blue gold (AuIn2), +1% biaxial strain in the (110) plane / r2SCAN+SOC / calculated band-gap energy 0.00 eV [observed: unstrained AuIn2 (Fm-3m): band gap 0 eV (a metal, no gap)]
Y2Zn2Te (P-6m2) / HSE / bulk modulus K 64 GPa
ordered Cd0.4Hg0.4Zn0.2Se (R3m) / r2SCAN+rVV10 / atomic volume 27.4 Å³/atom
HfMoS3Te (P3m1), at 4 GPa / HSE06+D3(BJ) / electronic DOS in a window of about ±0.2 eV centered on the Fermi energy 0.514 states/eV per atom
ordered Ta0.5Nb0.5SiC2 (P3m1), -4.5% biaxial strain in the (10-10) plane / HSE (remark: doubtful) / electronic DOS in a window of about ±0.2 eV centered on the Fermi energy 0.254 states/eV per atom
ZnCrF6 (R-3), +1.2% uniaxial strain along [0001] / GGA-PBEsol / atomic volume 12.1 Å³/atom
ordered Mg0.25Zn0.75O (P-4m2), +3% biaxial strain in the (001) plane, other dimensions held / rigid-ion Morse (force field) / ΔE vs. the undeformed cell 17.97 meV per atom / half-trace of the in-plane stress tensor (compression negative) 7.586 GPa
Ba4BiSbO8 (Cmmm) / r²SCAN / mh* (harmonic average over directions) 1.018 m_0
TiIr3O8 (R-3) / PET-MAD-S 1.6 (machine-learned potential) / bulk modulus K 272 GPa
ilmenite-type NiTiO3, -0.5% uniaxial strain along [0001] / GGA-PBEsol (remark: not the ground state) / lowest optical-branch frequency at the BZ center (negative for an imaginary mode) 195.7 cm-1
orthorhombic BaSi2 (Pnma), +1.5% uniaxial strain along [001], other dimensions held / r²SCAN (remark: doubtful) / ε(0) 17.6
Co5AlIn2 (I4/mmm) / MACE-MPA-0 (machine-learned potential) / bulk modulus K 154 GPa
Co2AlSi2 (P-3m1), +3% biaxial strain in the (0001) plane / HSE / calculated band-gap energy 0.00 eV
ZrSn2S3Se3 (P3m1), -0.75% uniaxial strain along [11-20] / sX-LDA / atomic volume 23.6 Å³/atom
Tl2Ga2S3Te (P3m1) / GW (G0W0@PBE) / calculated smallest direct gap 0.415 eV
SiC (C2/m), -2.4% uniaxial strain along [100] / GFN1-xTB (tight binding) (remark: without LO-TO splitting) / highest phonon wavenumber at q = 0 (without LO–TO splitting) 894 cm-1 [observed: unstrained SiC (3-layer polytype, F-43m): highest zone-centre phonon 795 cm⁻¹ (Raman)]
LuAuGe (P63mc) / r²SCAN (remark: doubtful: the average over energy may be far from the value at the Fermi level itself, and can even change the other way) / electronic DOS in a window of about ±0.2 eV centered on the Fermi energy 0.192 states/eV per atom
NaInSe2 (P-3m1) / r²SCAN / ε(0) 15.1
ordered ZnGe0.5Si0.5N2 (Pm) / r²SCAN / atomic volume 11.0 Å³/atom
Ti3AlC (Pm-3m) / PET-OMat-S (machine-learned potential) / ΔEf -0.62 eV/atom
LuAgS2 (C2) / PBE0 / calculated smallest direct gap 4.066 eV
NaCaBi (F-43m) / MS0 / ΔEf -0.67 eV/atom
Sc3NiCu2 (Cmmm), +1.5% biaxial strain in the (001) plane / HSE / electronic DOS in a window of about ±0.2 eV centered on the Fermi energy 0.494 states/eV per atom / ΔE vs. the undeformed cell 3.991 meV per atom / half-trace of the in-plane stress tensor (compression negative) 2.634 GPa
InLa2Zn3Al4 (P-4m2) / r²SCAN / electronic DOS in a window of about ±0.2 eV centered on the Fermi energy 0.256 states/eV per atom